{"compound": "Ti₃Mg₂", "space_group": "R-3m", "system": "under biaxial strain of -1.6% in the (0001) plane", "method": "r²SCAN", "density of electronic states g(E) within roughly 0.2 eV on either side of the Fermi level [states/eV per atom]": 0.999, "spin polarization ratio near the Fermi energy [%]": -2.86, "largest on-site spin moment [Bohr magnetons]": 1.040, "E(ε) − E(0) [meV/atom]": 4.633, "mean in-plane stress σ_∥ (positive = tensile) [GPa]": -2.512}
{"compound": "Cr2Co", "space_group": "Fd-3m", "system": "-0.5% biaxial strain in the (111) plane", "method": "LDA", "volume per atom [Å^3/atom]": 10.7}
{"compound": "Rb₃K₂AgO₂Te", "space_group": "P-4m2", "method": "r²SCAN", "remark": "doubtful", "effective mass of electrons [m_0]": 0.64}
{"compound": "Ca4MgCdPd4", "space_group": "C2/m", "method": "SOGGA", "density of electronic states g(E) within roughly 0.4 eV on either side of the Fermi level [states/eV per atom]": 0.427}
{"compound": "zircon-type lutetium phosphate", "method": "mBJ", "calculated band gap E_g [eV]": 8.50, "experiment": "optical gap = 8.6 eV (host exciton creation energy)"}
{"compound": "Y₂Ag₃AuIn₂", "space_group": "P-4m2", "method": "r²SCAN", "volume per atom [Å^3/atom]": 21.0}
{"compound": "zinc diphosphide", "space_group": "P6₃/mmc", "system": "at the lattice parameters of HgP₂", "method": "HSE06", "remark": "doubtful: it relaxed to a cell whose proportions differ from the given one's by over 8%", "density of electronic states g(E) within roughly 0.2 eV on either side of the Fermi level [states/eV per atom]": 0.076}
{"compound": "ordered In₀.₂Ga₀.₈P₀.₄As₀.₆", "space_group": "R3m", "system": "under biaxial strain of -2.4% in the (0001) plane", "method": "r2SCANh", "calculated min. direct gap [eV]": 1.698, "E(ε) − E(0) [meV/atom]": 15.00, "mean in-plane stress σ_∥ (positive = tensile) [GPa]": -4.584}
{"compound": "ScInSe₂O₆F₂", "space_group": "Pm", "method": "HSE06", "calculated band gap E_g [eV]": 5.19}
{"compound": "K5Li3O4", "space_group": "P-43m", "method": "r2SCAN+D3(BJ)", "calculated band gap E_g [eV]": 2.50}
{"compound": "In₄PN₂Sb", "space_group": "Pm", "method": "HSE06", "formation energy per atom [eV atom⁻¹]": 0.10}
{"compound": "ZrOTe", "space_group": "P4/nmm", "method": "LDA", "volume per atom [Å^3/atom]": 18.7}
{"compound": "Sc₅RuAl₄", "space_group": "P4/mmm", "method": "AM05", "remark": "doubtful: it includes the strain energy of another functional's geometry", "formation energy per atom [eV atom⁻¹]": -0.50}
{"compound": "ordered Y₃Zn₂Al₀.₅Ga₀.₅", "space_group": "C2/m", "method": "vdW-DF-cx", "density of electronic states g(E) within roughly 0.4 eV on either side of the Fermi level [states/eV per atom]": 0.791}
{"compound": "KSrCO₃F", "space_group": "P-6m2", "system": "(0001) in-plane biaxial strain of -3%, no out-of-plane cell relaxation", "method": "HSE06@PBE", "calculated min. direct gap [eV]": 6.100, "experiment": "unstrained KSrCO3F (P-6m2): optical gap = 6.36 eV (single crystal, UV transmission cut-off wavelength)"}
{"compound": "Nb₆CN₂", "space_group": "P-31m", "method": "SevenNet-0 (machine-learned potential)", "remark": "without LO-TO splitting", "ω_max(Γ) [cm^-1]": 544}